formula; space group; system; functional; remark; maximum zone-center phonon frequency (no LO-TO splitting) [cm-1]; expt.
CuSnAl; Fmmm; -; PET-MAD-S 1.6 (machine-learned potential); without LO-TO splitting; 233; -
wurtzite GaN; -; in the AlN lattice; LDA; without LO-TO splitting; 774; unstrained GaN (P63mc): highest zone-centre phonon = 692 cm⁻¹ (300 K, inelastic x-ray scattering)
LiAlS2; R3m; on the lattice of LiAlSe2; PBE+D3(BJ); without LO-TO splitting; 535; -
cubic AgRe; No. 221; -; PBE; without LO-TO splitting; 192; -